DFT results

With DFT-HSE06, we obtain for the (110) surface of Sc4Pd5Ag (P4/mmm) (4.7 Å film) a near-Fermi-level density of states (DOS, window half-width ≈ 0.2 eV) of 0.553 states/eV per atom.
Calculations on CoNi5Cu4 (P4/mmm) with DFT-PBEsol yield an atomic volume of 10.7 Å^3/atom.
With MACE-MPA-0 (machine-learned potential), we obtain for a neutral phosphorus vacancy defect in Co₂LaSiP (#107) (25-atom cell, from the pure elements) a defect formation energy of 3.76 eV.
Calculations on Pt₄Zr₃Si₄ (#71) with HISS yield an atomic volume of 16.0 Å^3/atom.
Calculations on Ga₂PAs (#166) with DFT-HSE06 yield a calculated band gap of 1.10 eV. In the lab, Ga2PAs (alloy, F-43m) shows a band gap of 2.0 eV (300 K).
Calculations on CsK2Br3 (Immm) with DFT-r2SCAN yield a calculated width of the largest electronic gap close to EF of 4.896 eV and a calculated gap between the highest occupied and lowest unoccupied levels of 4.896 eV.
With DFT-HSE06, we obtain for the (100) surface of Al₂AuZr (#63) (10.2 Å film) (remark: doubtful: it includes the strain energy of another functional's geometry) a γ_surf of 1.72 J/m2.
With DFT-r2SCAN, we obtain for AlHg₂CuTe₄ (#31) an atomic volume of 31.2 Å^3/atom.
With DFT-r2SCAN, we obtain for titanium incorporated on the zirconium sublattice in PdZrAs (#157) (1 in 9) a near-Fermi-level density of states (DOS, window half-width ≈ 0.4 eV) of 0.596 states/eV per atom.
Calculations on the (010) surface of SnPbSSe (#11) (8.4 Å film) with DFT-HSE06 yield a calculated band gap of 1.81 eV.
Calculations on the (010) surface of HgCd₄Se₂Te₃ (#160) (9.0 Å film) with DFT-PBEsol yield an ionisation energy of 5.33 eV.
Calculations on the (101̄0) surface of CdSr₂O₃ (#164) (12.3 Å film) with DFT-PBEsol yield an electron affinity (EA) of 2.50 eV.
Calculations on SrMgGe3 (Cmcm) with PET-MAD-S 1.6 (machine-learned potential) (remark: without LO-TO splitting) yield a highest optical phonon frequency at Γ of 271 1/cm.
Calculations on bismuth incorporated on the germanium sublattice in a sheet of Ge₂AlTaO₆ (1 in 6) with DFT-r2SCAN yield a unit-cell parameter a of 5.030 Å, a vertical distance between the top and bottom atoms of 4.196 Å, a mean distance between the dopant and its 3 nearest neighbours of 2.205 Å and a relative change in area per atom of 2.693 %.
With MS-B86bl, we obtain for lanthanum incorporated on the tantalum sublattice (site 2 of 2) in monoclinic TaTe₂ (#12) (11.1% La) (remark: doubtful: the cells may differ in a second way, such as a distortion that only some of them made, so their differences needn't come from the stated change) a near-Fermi-level density of states (DOS, window half-width ≈ 0.4 eV) of 0.459 states/eV per atom.
Calculations on Zr substituting for Hf (site 1 of 2) in Hf4C2AsTe (P-6m2) (1 in 16) with DFT-HSE06 yield a substitution energy of -0.24 eV.